| formula | space group | system | method | remark | result | experiment |
|---|---|---|---|---|---|---|
| A-type scandium oxide | - | - | r2SCAN meta-GGA | - | calculated electronic band gap 4.1 eV | Sc2O3 (cubic, Ia-3): band gap = 6.0 eV |
| trigonal ordered In₀.₇₅Al₀.₂₅P | P3m1 | - | MACE-MPA-0+D3(BJ) (machine-learned potential) | - | volume per atom 24 Å^3/atom | - |
| tetragonal ordered AlAs₀.₅P₀.₅ | P4̄m2 | -1.5% axial strain in the [110] direction | HSE06 hybrid DFT | doubtful: it includes the strain energy of another functional's geometry | energy difference ΔE with respect to the unstrained lattice 1.413 meV atom⁻¹ | - |
| Sc2InAlO6 | R3 | +1% biaxial strain in the (0001) plane | r2SCAN meta-GGA | - | volume per atom 11 Å^3/atom | - |
| monoclinic LiAgCo₂O₄ | C2/m | - | RPBE | - | calculated electronic band gap 0.3 eV | - |
| B20 RhSi | P213 | - | r2SCAN meta-GGA | - | lowest optical phonon frequency at Γ (imaginary shown as negative) 113.2 cm⁻¹ | - |
| rhombohedral potassium niobate | - | initial symmetry: Cc (No. 9) | MACE-MPA-0 (machine-learned potential) | - | volume per atom 14 Å^3/atom | KNbO3 (P4mm): volume = 12.98 Å³/atom (diffraction) |
| tetragonal Pd₂GeSi₂ | I4/mmm | - | MACE-MPA-0 (machine-learned potential) | doubtful: it relaxed to a cell whose proportions differ from the given one's by over 8% | volume per atom 17 Å^3/atom | - |
| L10 PtZn | - | -2.4% biaxial strain parallel to (001) | GGA-PBE | - | electronic DOS in a window of about ±0.2 eV centered on the Fermi energy 0.249 states/eV per atom; average electron speed at the Fermi level 10.99 10⁵ m/s | - |
| monoclinic ordered Mg₀.₅Hg₀.₅S₅ | C2/m | - | PBE+D3(BJ) | - | volume per atom 22 Å^3/atom | - |
| tetragonal NaAlSi | P4/nmm | +1.5% axial strain in the [001] direction | GGA-PBEsol | - | volume per atom 21 Å^3/atom | unstrained NaAlSi (P4/nmm): volume = 21.03 Å³/atom (diffraction) |
| 2H-tungsten diselenide | - | - | rev-vdW-DF2 | - | lowest optical phonon frequency at Γ (imaginary shown as negative) 22.31 cm⁻¹ | - |
| tetragonal ordered Rb₁.₅K₁.₅CuO | P4̄m2 | lattice parameters set to Rb₃K₃Au₂O₂ values | GGA-PBEsol | - | calculated electronic band gap 0.2 eV | - |
| Re2Ag | Cmmm | - | GGA-PBE | without LO-TO splitting | highest optical phonon frequency at Γ 201 cm⁻¹ | - |
| K2ZnO2 | Immm | - | GGA-PBE | - | electron effective mass 0.39 m0 | - |
| orthorhombic ordered Ba₀.₅Ca₀.₅NbO₃ | Imm2 | - | GGA-PBEsol | - | electronic DOS in a window of about ±0.2 eV centered on the Fermi energy 0.261 states/eV per atom | - |